DFT results

With r2SCAN meta-GGA, we obtain for Ni3Bi intermetallic (space group #194) a formation energy from the elements of 0.21 eV/atom.
With r2SCAN meta-GGA, we obtain for LuPdAu intermetallic (space group #107) a magnetic moment of 0.00 μ_B/atom.
Calculations on Hg3Au2S4 (mercury gold sulfide) (space group #50) with r2SCAN meta-GGA yield a volume per atom of 26.3 Å³/atom.
With r2SCAN meta-GGA, we obtain for MnFe2O6 (manganese iron oxide) (space group #149) a magnetic moment of 0.11 μ_B/atom.
With r2SCAN meta-GGA, we obtain for Na2NiCoO4 (sodium nickel cobalt oxide) (space group #13) a volume per atom of 9.5 Å³/atom.
Calculations on Y(OH)2Cl (space group #11) with DD-r2SCANH with spin-orbit coupling yield a theoretical band gap of 7.72 eV.
Calculations on MoO3 (molybdenum trioxide) (space group #1) with r2SCAN+rVV10 yield a formation energy from the elements of -2.06 eV/atom. In the lab, MoO3 (Pnma) shows a formation enthalpy of -756.1 kJ/mol (298 K).
With r2SCAN meta-GGA, we obtain for AlB2-type chromium diboride (no spin) an elastic shear modulus of 172 GPa and an elastic modulus of 434 GPa. In experiments on CrB2 (P6/mmm), the shear modulus is 175 GPa (single crystal, 300 K, rectangular parallelepiped resonance) and the Young's modulus is 422.5 GPa (single crystal, 300 K, rectangular parallelepiped resonance).
With r2SCAN meta-GGA, we obtain for Mn3GaN (space group Pm-3m) an incompressibility of 109 GPa.
With r2SCAN+rVV10, we obtain for LiErTe2 (lithium erbium telluride) (space group #166) a ρ_calc of 6.38 g/cm³ and an energy relative to the most stable decomposition products of -39 meV per atom.
Calculations on EuAc3O4Se2 (space group P3m1) with the Hubbard-I limit (on PBEsol, with multiplets scaled to measurement) yield a Hubbard-I lanthanide valency of 3 and a charge transfer energy Δ_CT from the occupied bands to the 4f shell of 2.1 eV.
With r2SCAN meta-GGA, we obtain for KPb2Ta3O10 (space group P1) a magnetic moment of 0.00 μ_B/atom.
With r2SCAN+U, we obtain for LiMn2AsO6 (space group R3) a maximum on-site magnetic moment of 4.13 μB, a μ_0M_s of 0.00 T and an energy gain of the FM state over the most stable alternative spin configuration of -0.7 meV per magnetic atom.
Calculations on U2OsC2 (uranium osmium carbide) (space group #139) with r2SCAN meta-GGA yield a volume per atom of 15.0 Å³/atom.
Calculations on FeSi-type cobalt monogermanide with r2SCAN meta-GGA yield a ρ_calc of 9.05 g/cm³, an energy relative to the most stable decomposition products of 84 meV per atom, an E_coh of 4.32 eV/atom and a D(E_F) of 0.25 per eV per atom. In experiments on CoGe (Ni3Sn4 type, C2/m), the density is 8.24 g/cm³ (pycnometric).
With DFT (PBE), we obtain for Li3Ga intermetallic (space group #225) a ρ_calc of 2.35 g/cm³, an E_coh of 2.08 eV/atom and a D(E_F) of 0.39 per eV per atom.
Calculations on BaGa2Te4 (space group I422) with r2SCAN+rVV10 yield a formation energy from the elements of -0.93 eV/atom.
With r2SCAN meta-GGA, we obtain for Sr2Cr3CoAs4 (strontium chromium cobalt arsenide) (space group #12) a volume per atom of 22.3 Å³/atom.
With r2SCAN+U, we obtain for K2MnP2O7 (space group P-421m) a maximum on-site magnetic moment of 4.10 μB, a μ_0M_s of 0.00 T and an energy gain of the FM state over the most stable alternative spin configuration of -2 meV per magnetic atom.
With r2SCAN meta-GGA, we obtain for ScOsGe (scandium osmium germanide) (space group #189) an incompressibility of 180 GPa.
Calculations on beta-manganese pyrovanadate with r2SCAN+U yield a ρ_calc of 3.84 g/cm³ and an energy relative to the most stable decomposition products of -16 meV per atom. Experiment gives it a density of 3.8 g/cm³ (thortveitite type, X-ray).
Calculations on Rb4ZnO3 (rubidium zinc oxide) (space group #15) with DFT (PBE) yield a ρ_calc of 3.92 g/cm³ and an E_coh of 2.86 eV/atom.
With r2SCAN meta-GGA, we obtain for AlTaO4 (aluminum tantalate) (space group #216) a formation energy from the elements of -3.07 eV/atom.
Calculations on La2PdPtGe5As (space group P4mm) with r2SCAN meta-GGA yield a magnetic moment of 0.00 μ_B/atom.
With r2SCAN meta-GGA, we obtain for NpOS (space group #129) a ρ_calc of 9.65 g/cm³, an energy relative to the most stable decomposition products of -72 meV per atom, an E_coh of 6.23 eV/atom and a D(E_F) of 0.05 per eV per atom. Measurements on it find a density of 9.71 g/cm³ (tetragonal).
Calculations on Na2LiSe3 (sodium lithium selenide) (space group #1) with HSE06 hybrid DFT yield a theoretical band gap of 1.21 eV.
With r2SCAN meta-GGA, we obtain for BaAg2SnS4 (barium silver tin sulfide) (space group #23) a clamped-ion permittivity ε_∞ computed with the r2SCAN functional of 5.84.
Calculations on CuPS4 (space group #15) with HSE06 hybrid DFT yield a theoretical E_g (direct) of 1.80 eV.
With r2SCAN+U fit to orders, Monte Carlo, we obtain for MnFe2O4 (manganese ferrite) (space group #74) (transition: Curie) a Curie point from a fit to magnetic orderings of 806 K. As measured, MnFe2O4 (jacobsite) has a Curie temperature of 300 °C (approximate).
Calculations on Cs3TaS4 (cesium tantalum sulfide) (space group #36) with HSE06 hybrid DFT yield a theoretical band gap of 3.79 eV.
Calculations on BaNiSi2O6 (space group #139) with r2SCAN+rVV10 yield an incompressibility of 93 GPa.
Calculations on ZnCrF7 (space group Imma) with r2SCAN+U yield a F2 release energy of 0.96 eV per molecule and a relative mass loss Δm/m_0 for the first F2 release step of 7.6 %.